DFT results

- cubic TiBr4: rev-vdW-DF2 volume 35 Å³/atom [measured: volume 35.67 Å³/atom (diffraction)]
- alpha-BeBr2: MS2 volume 30 Å³/atom [measured: volume 26.77 Å³/atom (diffraction)]
- YAu3 (space group Pmmn): r2SCAN volume 20 Å³/atom
- orthorhombic La4Ni3O10 (space group Cmce): r2SCAN volume 12 Å³/atom [measured: volume 12.16 Å³/atom (diffraction)]
- C15 YFe2 (space group Fd-3m): vdW-DF2 volume 17 Å³/atom
- zinc-blende CdTe: AM05 volume 35 Å³/atom [measured: volume 34.01 Å³/atom (diffraction)]
- cubic Cu3N: vdW-DF-cx volume 14 Å³/atom [measured: volume 13.87 Å³/atom (diffraction)]
- BiTeI (space group P3m1): rVV10 volume 39 Å³/atom
- Tl3PS4 (space group Pnma): PBE0 volume 29 Å³/atom [measured: volume 26.53 Å³/atom (diffraction)]
- β-Ag2Te: r2SCAN+D3 volume 22 Å³/atom [measured: volume 22.56 Å³/atom (297 K, diffraction)]
- C40 CrSi2: BLYP volume 12 Å³/atom [measured: volume 12.02 Å³/atom (diffraction)]
- B1 K1 O2 (space group R-3c): RPBE volume 16 Å³/atom [measured: volume 14.37 Å³/atom (diffraction)]
- Zr2InC MAX phase (space group P6_3/mmc): rVV10 volume 19 Å³/atom
- Cu1 Se2 Tl1 (space group I-42d): rev-vdW-DF2 volume 26 Å³/atom [measured: volume 24.81 Å³/atom (diffraction)]
- theta-Fe4Al13: revTPSS volume 14 Å³/atom
- KBaB5O9 (space group P21/c): LDA volume 12 Å³/atom [measured: volume 12.29 Å³/atom (296 K, diffraction)]
- jeppeite (K2Ti6O13) (space group C2/m): BLYP volume 13 Å³/atom [measured: volume 12.73 Å³/atom (diffraction)]
- cubic Laves phase YAl2: BEEF-vdW volume 20 Å³/atom
- zinc-blende CdSe: r2SCANh volume 29 Å³/atom [measured: CdSe (P63mc): volume 28.05 Å³/atom (diffraction)]
- chalcopyrite CdSiAs2: PBE0 volume 24 Å³/atom
- Ba2 Hg1 S5 (space group Pnma): HSE06 volume 28 Å³/atom [measured: volume 27.67 Å³/atom (293 K, diffraction)]
- monoclinic Na3AlF6: RPBE volume 13 Å³/atom [measured: volume 11.74 Å³/atom (diffraction)]
- tetrahedrite Cu12Sb4S13: r2SCAN+D3 volume 18 Å³/atom [measured: volume 19.00 Å³/atom (295 K, diffraction)]
- cubic Laves phase NbCo2: r2SCAN+D3 volume 13 Å³/atom [measured: volume 12.95 Å³/atom (diffraction)]